{"compound": "yttrium zirconium titanium phosphide YZrTi2P2", "space_group": "I4mm, #107", "method": "hybrid DFT (HSE06)", "volume per atom [Å³/atom]": 17.5}
{"compound": "BeTe", "space_group": "P-3m1", "method": "optB86b-vdW", "volume per atom [Å³/atom]": 23.4}
{"compound": "Li2Ga", "space_group": "Cmcm", "system": "-1% uniaxial strain along [010]", "method": "PET-MAD-S 1.6 (machine-learned potential)", "volume per atom [Å³/atom]": 15.3, "expt.": "unstrained Li2Ga (Cmcm): volume = 15.83 Å³/atom (diffraction)"}
{"compound": "strontium nickel phosphide Sr2Ni3P4", "space_group": "P-4m2, #115", "method": "DFT-PBEsol", "volume per atom [Å³/atom]": 16.2}
{"compound": "LaY2AlC", "space_group": "P4/mmm", "method": "DFT (r2SCAN)", "volume per atom [Å³/atom]": 25.1}
{"compound": "Al3AsSb2", "space_group": "Imm2, #44", "system": "at 3 GPa", "method": "DFT (r2SCAN)", "volume per atom [Å³/atom]": 26.0}
{"compound": "intermetallic MgY2Cu", "space_group": "Cmmm, #65", "method": "hybrid DFT (HSE06)", "volume per atom [Å³/atom]": 24.8}
{"compound": "KIO3", "space_group": "Pmn21", "method": "DFT (r2SCAN)", "volume per atom [Å³/atom]": 17.8, "expt.": "KIO3 (P1): volume = 17.78 Å³/atom (diffraction)"}
{"compound": "intermetallic LaHg3Al", "space_group": "I4mm, #107", "method": "WC", "volume per atom [Å³/atom]": 23.7}
{"compound": "Sr4Ti3O10", "space_group": "I4/mmm", "system": "-1% biaxial strain in the (001) plane", "method": "PET-OMAD-S (machine-learned potential)", "volume per atom [Å³/atom]": 12.3}
{"compound": "intermetallic NiLi3", "space_group": "P4/mmm, #123", "method": "WC", "volume per atom [Å³/atom]": 14.4}
{"compound": "Ru2Si", "space_group": "Fm-3m", "method": "DFT-PBEsol", "volume per atom [Å³/atom]": 14.4}
{"compound": "intermetallic Ta5Rh", "space_group": "P4/mmm, #123", "system": "under biaxial strain of -1% in the (001) plane", "method": "PET-OMat-S (machine-learned potential)", "volume per atom [Å³/atom]": 17.4}
{"compound": "B1 AlN", "system": "at 20 GPa", "method": "DFT-PBEsol", "volume per atom [Å³/atom]": 7.8, "expt.": "AlN (P63mc) at ambient pressure: volume = 10.43 Å³/atom (diffraction)"}
{"compound": "TiAuCl6", "space_group": "P-1", "method": "HSE06+D3(BJ)", "volume per atom [Å³/atom]": 23.1}
{"compound": "ordered Ge0.125Si0.875C", "space_group": "F-43m, #216", "method": "PET-OMAD-S (machine-learned potential)", "volume per atom [Å³/atom]": 10.5}
{"compound": "AlSiCN", "space_group": "P3m1, #156", "system": "under biaxial strain of -1.5% in the (11-20) plane", "method": "DFT (r2SCAN)", "volume per atom [Å³/atom]": 10.1}
{"compound": "Ge7Si3", "space_group": "R3m", "system": "+2.4% biaxial strain in the (11-20) plane", "method": "DFT-PBEsol", "volume per atom [Å³/atom]": 22.7}
{"compound": "HfVB4", "space_group": "Pmma", "system": "2 + 2 superlattice", "method": "DFT (LDA)", "volume per atom [Å³/atom]": 8.6}
{"compound": "PtAgCuAl", "space_group": "P42/mmc", "method": "DFT-PBEsol", "volume per atom [Å³/atom]": 14.2}
{"compound": "Ti2HfS5Se", "space_group": "P3m1, #156", "method": "DFT (LDA)", "volume per atom [Å³/atom]": 18.8}
{"compound": "Hf2TiSiC4", "space_group": "P3m1", "method": "hybrid DFT (HSE06)", "volume per atom [Å³/atom]": 13.8}
{"compound": "antifluorite Li2Te", "method": "DFT (r2SCAN)", "volume per atom [Å³/atom]": 23.0, "expt.": "volume = 22.93 Å³/atom (diffraction)"}
{"compound": "lanthanum arsenide LaAs2", "space_group": "P21/m, #11", "method": "MACE-MPA-0 (machine-learned potential)", "volume per atom [Å³/atom]": 24.5, "expt.": "LaAs2 (Cc): volume = 24.90 Å³/atom (295 K, diffraction)"}
{"compound": "In4NPAs2", "space_group": "P-4m2, #115", "method": "PET-OMAD-S (machine-learned potential)", "volume per atom [Å³/atom]": 23.8}
{"compound": "tin arsenide Sn3As4", "space_group": "P-43m, #215", "method": "DFT-PBEsol", "volume per atom [Å³/atom]": 27.0}
{"compound": "aluminum silicide Al6Si5", "space_group": "R-3c, #167", "system": "under biaxial strain of -2.4% in the (0001) plane", "method": "MS-B86bl", "volume per atom [Å³/atom]": 18.7}
{"compound": "intermetallic PdZn7", "space_group": "Fm-3m, #225", "method": "hybrid DFT (HSE06)", "volume per atom [Å³/atom]": 14.5}
{"compound": "ordered Sc0.5Al0.5N", "space_group": "R-3m, #166", "system": "at 10 GPa", "method": "vdW-DF-cx", "volume per atom [Å³/atom]": 9.5}
{"compound": "intermetallic Ba2SrCu6Al3", "space_group": "C2/m, #12", "method": "DFT-PBEsol", "volume per atom [Å³/atom]": 21.7}
{"compound": "magnesium cadmium zinc oxide MgCd2Zn3O6", "space_group": "P3m1, #156", "method": "PBEsol+D3(BJ)", "volume per atom [Å³/atom]": 12.9}
{"compound": "Y2Zr2Ir4AlGa", "space_group": "C222", "method": "hybrid DFT (HSE06)", "volume per atom [Å³/atom]": 19.7}